Zn<sub>2</sub>CdBe<sub>2</sub>Te<sub>5</sub> [R3m] by DFT (PBEsol) (remark: without LO-TO splitting) → highest zone-center phonon 477 cm-1
LaPd4Ag2 [I4/mmm] by vdW-DF-C09 → volume 17.7 Å³/atom
ZnHg<sub>2</sub>MgSe<sub>4</sub> [R3m], +0.8% uniaxial strain parallel to [0001] by HISS+SOC → computed smallest direct gap 1.163 eV, energy relative to the unstrained cell 0.390 meV/atom, uniaxial stress, positive in tension 0.599 GPa
Sn<sub>2</sub>Ru<sub>2</sub>LaCa [P4mm], (001)-plane biaxial strain: +4.5%, cell clamped out of plane by r2SCAN+SOC → density of states within about 0.2 eV of the Fermi level 0.559 states/eV per atom, energy relative to the unstrained cell 57.97 meV/atom, mean in-plane stress, positive in tension 7.690 GPa
rock-salt aluminum nitride by TM → volume 8.2 Å³/atom [measured: AlN (P63mc): volume 10.43 Å³/atom (diffraction)]
In<sub>2</sub>AsN [P4/mmm], 2 GPa by hybrid DFT (HSE06) (remark: without LO-TO splitting) → highest zone-center phonon 266 cm-1
MoSnO<sub>4</sub> [I4<sub>1</sub>md] by hybrid DFT (HSE06) (remark: not the ground state) → formation energy -1.75 eV/atom
BiN<sub>2</sub>F<sub>5</sub> [Immm] by evGW0@r2SCAN → computed smallest direct gap 7.040 eV
Be3Zn2O5 [R3m] by DFT (r2SCAN) → hole mass (harmonic mean over directions) 1.453 m_e
AlBiO<sub>3</sub> [Cm] by DFT-LDA → computed band gap 2.10 eV
SnNa<sub>2</sub>BaS<sub>2</sub>Se<sub>2</sub> [C2] by DFT (r2SCAN) → lowest optical phonon at the zone centre (negative if imaginary) 59.84 cm⁻¹
MgSe [P42/mnm], at 3 GPa by r2SCAN0 → computed band gap 4.87 eV [measured: MgSe (zincblende, F-43m) at ambient pressure: band gap 4.0 eV]